Within PET-OMAD-S (machine-learned potential), trigonal YScGaN3 (P3m1, no. 156) is found to have a lowest optical phonon at the zone centre (negative if imaginary) of 94.09 cm⁻¹.
Within SevenNet-0 (machine-learned potential), cubic IrSi (P213, no. 198) is found to have a volume of 13.7 Å³ per atom. Experimentally, IrSi (Pnma) has a volume of 13.99 Å³/atom (diffraction).
Within DFT (PBEsol), tetragonal NiCu3Al4 (P4/mmm, no. 123) (ε_biax = -0.75% in the (110) plane) is found to have a density of states within about 0.2 eV of the Fermi level of 0.222 states/eV per atom, an energy relative to the unstrained cell of 1.403 meV/atom and a mean in-plane stress, positive in tension of -2.135 GPa.
Within PBE0@PBE, paraelectric LiNbO3 is found to have a calculated band gap of 5.19 eV. When LiNbO3 (R3c) is measured, the band gap is 4.0 eV (approximate).
YScIn2N4 (I4/mmm) (+4.5% shear strain between [001] and [100]) was studied in DFT (PBE), where its mean distance to the nearest neighbour equals 2.324 Å, its shortest distance from Sc to its first shell of neighbours equals 2.268 Å and its longest distance from Sc to its first shell of neighbours equals 2.364 Å.
tetragonal K2MgCrF6 (I4/mmm, no. 139) was studied in r2SCAN meta-GGA, where its largest spin moment on one atom equals 3.706 μB.
tetragonal LiBeBi (P4/nmm, no. 129) was studied in DFT (PBE), where its mean electron mass equals 0.33 electron masses.
orthorhombic IrPtO4 (Cmmm, no. 65) (uniaxial strain ε = -1% along [100]) was studied in DFT (PBE), where its volume equals 11.1 Å³ per atom.
hexagonal TiCrCo2B2 (P-62m, no. 189) was studied in DFT (PBE), where its volume equals 9.7 Å³ per atom.
orthorhombic Sr3Ru2NiO9 (Cmcm, no. 63) was studied in PBE+U, where its calculated gap between filled and empty bands at the mesh's k-points, which can be wider than the band gap (0 if under 0.1 eV) equals 0.29 eV.
trigonal Pr2O3 (P-3m1, no. 164) (uniaxial strain ε = +0.5% along [0001]) was studied in SevenNet-0 (machine-learned potential), where its energy relative to the unstrained cell equals 0.128 meV/atom and its uniaxial stress, positive in tension equals 0.478 GPa.
Within DFT (PBEsol), orthorhombic SnF2 is found to have a volume of 17.5 Å³ per atom. In the lab, it shows a volume of 18.11 Å³/atom (diffraction).
MnGe3SSe3 (R3m) was studied in r2SCAN meta-GGA, where its net moment equals 0.62 μB per atom.
HgZnSeTe (P2) (+3% biaxial strain in the (001) plane, other dimensions held) was studied in DFT (PBEsol), where its energy relative to the unstrained cell equals 13.06 meV/atom and its mean in-plane stress, positive in tension equals 2.633 GPa.
Within PBE+D3, tetragonal LiBaGaP2 (I-4m2, no. 119) (uniaxial strain ε = -2% along [001]) is found to have a hole mass (harmonic mean over directions) of 0.246 m_e, an energy relative to the unstrained cell of 2.161 meV/atom and a uniaxial stress, positive in tension of -1.588 GPa.
Within MACE-MPA-0 (machine-learned potential), bcc Bi is found to have an energy relative to the R-3m structure of 126.3 meV/atom.
Within SCAN, beta-Sn3N4 (P63/m) (-2% biaxial strain in the (0001) plane) is found to have an energy relative to the unstrained cell of 10.14 meV/atom and a mean in-plane stress, positive in tension of -4.726 GPa.
orthorhombic K2S3 (Pnma, no. 62) was studied in HSE06@PBE, where its calculated band gap equals 2.32 eV.
Within DFT (PBE), orthorhombic NbMoV2O8 (Pmmm, no. 47) ((001)-plane biaxial strain: +1.6%, cell clamped out of plane) is found to have a net moment of 0.34 μB per atom.
Within PW91, TiWCo4 (F-43m) is found to have a density of states within about 0.2 eV of the Fermi level of 1.596 states/eV per atom, a spin polarisation near the Fermi level of -15.64 % and a largest spin moment on one atom of 0.408 μB.
trigonal ScGe2SbS5 (P3m1, no. 156) was studied in DFT-LDA, where its energy of formation equals -0.86 eV per atom.
Within SCAN, rhombohedral AlBSb2 (R3m, no. 160) (remark: doubtful: it includes the strain energy of another functional's geometry) is found to have an energy of formation of 0.29 eV per atom.
cubic Ge3N4 (I-43d, no. 220) (ε_biax = +1.5% in the (111) plane) was studied in PBE0@PBE, where its calculated smallest direct gap equals 3.707 eV.
Within PET-OMAD-S (machine-learned potential), In2PAs (P-4m2) (at 2 GPa) is found to have a volume of 26.0 Å³ per atom.